DFT results

Compound & Space group & Theory & Theoretical electronic band gap [eV] & observed \\
\hline
PbSb2O6 & P-31m & LDA & 1.9 & optical gap = 3.54 eV (taking the edge as indirect, at an unstated temperature, by diffuse reflectance, on a powder) \\